Calculated properties

crystal	space group	system	experimental value	functional	remark	result
Cs2NaIrF6	Fm-3m, No. 225	-	-	MN15-L	-	computed bandgap 3.07 eV
Sb2InGaS6	R3	-	-	SCAN+rVV10	-	cell volume per atom 23.1 Å^3/atom
Si4GeC3	P-43m, No. 215	-	-	PET-OMat-S (machine-learned potential)	-	cell volume per atom 12.9 Å^3/atom
Sc2O2S	P-3m1, No. 164	-	-	PBEsol	-	Debye characteristic temperature from elastic data 631.7 K
ordered Ga0.75Al0.25N	R3m, No. 160	-1.6% uniaxial strain along [11-20]	-	HSE06	-	cell volume per atom 11.0 Å^3/atom
AgHgSc2Au4Si4	Imm2, No. 44	-	-	HSE03	-	cell volume per atom 18.1 Å^3/atom
chalcopyrite-type ZnSnSb2	-	+3.6% biaxial strain in the (001) plane	-	optPBE-vdW	without LO-TO splitting	ω_max(Γ) 173 1/cm
Ti2CoAl2	I4mm, No. 107	-	-	AM05	-	average DOS within approximately ±0.4 eV of the Fermi level 0.843 states/eV per atom
Pd2Cd5Ag	Cmmm, No. 65	-	-	PET-OMat-S (machine-learned potential)	doubtful: it relaxed to a cell whose proportions differ from the given one's by over 8%	G_VRH 19.08 GPa; polycrystalline Young's modulus (Hill) 53.01 GPa; Poisson's ratio from the Hill-averaged bulk and shear moduli 0.389; vL (polycrystal) 3.296 km/s; S-wave velocity of the polycrystalline material 1.403 km/s; Debye characteristic temperature from elastic data 177.2 K
ZnAsP	C2, No. 5	-	-	PET-MAD-S 1.6 (machine-learned potential)	-	cell volume per atom 20.1 Å^3/atom
BeS	P4/nmm	-	-	SCAN+rVV10	-	cell volume per atom 15.9 Å^3/atom
LaYS3	Cmcm, No. 63	-	-	BLYP	-	enthalpy of formation -2.25 eV per atom
CuAu-ordered Ga0.5Al0.5As	P-4m2, No. 115	-	Ga0.5Al0.5As (alloy, F-43m): thermal conductivity 11 W/(m K) (alloy)	r2SCAN	-	lowest zone-centre optic mode frequency (negative when imaginary) 89.61 1/cm; average lattice thermal conductivity at room temperature 44.06 W m⁻¹ K⁻¹; phonon thermal conductivity perpendicular to the c-axis at room temperature 45.97 W m⁻¹ K⁻¹; orientation-averaged phonon thermal conductivity at room temperature for isotopically pure material 44.93 W m⁻¹ K⁻¹
BeCdHgS3	Cm, No. 8	-	-	r2SCAN	-	cell volume per atom 21.7 Å^3/atom
In2B2O4SeS	Cm	-	-	r2SCAN+D3(BJ)	-	mean electronic dielectric constant ε∞ 4.326; direction-averaged n(0) 2.080
TaGe2	P4/nmm, No. 129	-	-	mBEEF	-	enthalpy of formation -0.12 eV per atom
Ga3Al2P4Sb	R3m, No. 160	-	-	PET-OMAD-S (machine-learned potential)	-	lowest zone-centre optic mode frequency (negative when imaginary) 40.26 1/cm
Rh2CuGa	Fm-3m, No. 225	on the lattice of Rh2CuSn	-	rev-vdW-DF2	-	computed bandgap 0.00 eV
LuGaNb2O8	Cm, No. 8	-	-	PBEsol	-	static dielectric constant κ 20.3
BaAg2Sn2	I4/mmm, No. 139	-	-	HSE06	-	enthalpy of formation -0.42 eV per atom
TiS2	R-3m, No. 166	-	TiS2 (P-3m1): band gap 0.3 eV (give or take 0.1, an indirect gap, at an unstated temperature, by angle-resolved photoemission, on a nearly stoichiometric sample)	HSEsol	-	computed bandgap 0.43 eV
CrGeF6	P-1	on the lattice of CuGeF6	-	r2SCAN	without LO-TO splitting	ω_max(Γ) 652 1/cm
AlB2P3	P3m1, No. 156	at 10 GPa	-	PBEsol	-	electron-phonon resistivity at 300 K 86.1 μΩ cm
KVTe3	C2221	-	-	PBEsol	-	G_VRH 10.16 GPa; polycrystalline Young's modulus (Hill) 26.71 GPa; Poisson's ratio from the Hill-averaged bulk and shear moduli 0.314; vL (polycrystal) 2.651 km/s; S-wave velocity of the polycrystalline material 1.380 km/s; Debye characteristic temperature from elastic data 148.9 K
Zr2C	R-3m, No. 166	-	-	PBEsol	-	phonon-limited in-plane resistivity ρab at room temperature 18.14 μΩ cm; phonon resistivity ρph parallel to c at room temperature 36.58 μΩ cm; electron-phonon coupling parameter 0.313; electronic MFP λe (T = 300 K) 7.610 nm
Ba4PO	P2/m, No. 10	-	-	BEEF-vdW	-	average DOS within approximately ±0.2 eV of the Fermi level 0.901 states/eV per atom
Ba4BiAsO8	Cmmm, No. 65	+1.5% uniaxial strain along [100], other dimensions held	-	HSE06	-	average nearest-neighbor distance 2.195 Å; d_min(Bi–first shell) 2.300 Å; distance from Bi to its farthest first-shell neighbor 2.325 Å
Pb4S2SeTe	R3m, No. 160	-	-	MACE-MPA-0 (machine-learned potential)	-	cell volume per atom 29.9 Å^3/atom
Nb2TiAu2	I4/mmm, No. 139	-	-	r2SCAN-L	-	average DOS within approximately ±0.2 eV of the Fermi level 0.963 states/eV per atom
AgCuAl2Se4	I-42m	-	-	r2SCAN+rVV10	-	me* 0.15 m_e
Ti2InAl3	Cmmm	-	-	LDA	-	average DOS within approximately ±0.2 eV of the Fermi level 0.452 states/eV per atom
Hf3ZrN4Se2	Cm, No. 8	-	-	r2SCAN	-	enthalpy of formation -1.88 eV per atom